{"compound": "Cu3AgIn", "space_group": "Cm", "system": "at 5 GPa", "method": "DFT (LDA)", "cell volume per atom [A^3/atom]": 13.5}
{"compound": "cubic CdRh2In", "space_group": "#225", "method": "DFT-r2SCAN", "cell volume per atom [A^3/atom]": 16.3}
{"compound": "hexagonal YPdP", "space_group": "#194", "method": "DFT-r2SCAN", "cell volume per atom [A^3/atom]": 18.8}
{"compound": "cubic ZrCu2Ga", "space_group": "#225", "method": "WC", "cell volume per atom [A^3/atom]": 14.5}
{"compound": "tetragonal zircon BiVO4", "space_group": "I41/amd", "method": "DFT-PBEsol", "cell volume per atom [A^3/atom]": 14.2, "measured": "volume 14.63 Å³/atom (diffraction)"}
{"compound": "tetragonal Cu2ZnHfS4", "space_group": "#121", "method": "SevenNet-0 (machine-learned potential)", "cell volume per atom [A^3/atom]": 20.2}
{"compound": "cubic TiS2", "method": "HSEsol", "cell volume per atom [A^3/atom]": 18.8, "measured": "TiS2 (C2/m): volume 39.12 Å³/atom (diffraction)"}
{"compound": "orthorhombic Ta2WVC4", "space_group": "#25", "method": "DFT (LDA)", "cell volume per atom [A^3/atom]": 10.3}
{"compound": "monoclinic Zr2CoNi", "space_group": "#11", "system": "under 12 GPa pressure", "method": "DFT-HSE06", "cell volume per atom [A^3/atom]": 15.0}
{"compound": "tetragonal TaO", "space_group": "#129", "method": "AM05", "cell volume per atom [A^3/atom]": 11.2, "measured": "TaO (Fm-3m): volume 10.50 Å³/atom (diffraction)"}
{"compound": "tetragonal Hf3Zn", "space_group": "#123", "method": "optPBE-vdW", "cell volume per atom [A^3/atom]": 20.5}
{"compound": "tetragonal ordered Ti0.5Zr0.5SnBi", "space_group": "#99", "method": "DFT-HSE06", "cell volume per atom [A^3/atom]": 23.7}